Calculated properties

| Compound | Symmetry | Case | experiment | Functional | Remark | Result |
|---|---|---|---|---|---|---|
| AgCl4In | C2/m | +0.75% isotropic strain within the (100) plane | - | PBE+D3(BJ) | - | longest distance from In to its first shell of neighbours 2.611 Å; strain normal to the (100) plane -0.587 % |
| GeNiSiTa | Pmn21 | - | - | GGA-PBEsol | - | density of states within about 0.2 eV of the Fermi level 0.671 states/eV per atom |
| 3R-MoSe2 | - | +1.5% isotropic strain within the (0001) plane | MoSe2 (2H, P63/mmc): highest zone-centre phonon = 353 cm⁻¹ (few layers, film, 2 layers, 300 K, confocal Raman) | rev-vdW-DF2 | without LO-TO splitting | highest zone-center phonon frequency 333 cm⁻¹ |
| Ca2FeMoSi2 | P-4m2 | pressure: 1.5 GPa | - | GGA-PBEsol | - | density of states within about 0.2 eV of the Fermi level 0.674 states/eV per atom; spin polarisation near the Fermi level 26.97 %; largest spin moment on one atom 2.073 μB |
| Si7Sn | P-4m2 | using the GeSi7 cell parameters | - | GGA-PBE | - | mean distance to the nearest neighbour 2.359 Å; mean distance from the Sn site to its 4 nearest neighbours 2.513 Å |
| N5Sc3Y2 | I4/mmm | - | - | r²SCAN | doubtful | mean electron effective mass 0.22 electron masses |
| TiMoRu2 | P4/mmm | +3% uniaxial strain along [001], other dimensions held | - | GGA-PBE | doubtful | energy relative to the unstrained cell 12.05 meV/atom |
| Co6TaW | P4/mmm | - | - | GGA-PBEsol | - | density 13.13 g/cm³; mean distance to the nearest neighbour 2.501 Å; lattice constant a 3.567 Å; lattice constant c 7.136 Å; mean distance from the W site to its 12 nearest neighbours 2.503 Å |
| C2MoW | R-3m | - | C2MoW (hexagonal, P-6m2): band gap = 0 eV (a metal, no gap) | SCAN | - | computed band gap 0.0 eV |
| RbO3Cl | P21/m | on the lattice of KO3Cl | - | HSE06@PBE | - | computed smallest direct gap 7.160 eV |
| As2LaNi2 | P4/nmm | -2.4% isotropic strain within the (001) plane | - | PET-OMat-S (machine-learned potential) | - | energy relative to the unstrained cell 9.607 meV/atom; mean in-plane stress, positive in tension -3.886 GPa |
| GeSi3 | Imm2 | +1.5% biaxial (010) strain at constant perpendicular cell length | - | Tersoff (force field) | - | energy relative to the unstrained cell 6.442 meV/atom; mean in-plane stress, positive in tension 3.235 GPa |
| high-temperature clinoenstatite (MgO3Si) | C2/c | +1% isotropic strain within the (010) plane | unstrained MgO3Si (Pbca): volume = 10.39 Å³/atom (diffraction) | PET-OMat-S (machine-learned potential) | - | volume 11 Å³ per atom |
| AsGaPTl | Pmm2 | - | - | PBEsol+D3 | - | formation energy -0.1 eV per atom |
| D022 VAl3 | I4/mmm | +3.6% biaxial strain in the (001) plane, other dimensions held | - | r²SCAN | - | lowest optical phonon at the zone centre (negative if imaginary) 207.9 cm⁻¹ |
| CrNiO4Pd2 | P2/m | - | - | SevenNet-0 (machine-learned potential) | - | shear modulus (Hill average) 24.58 GPa; Young's modulus (Hill average) 68.74 GPa |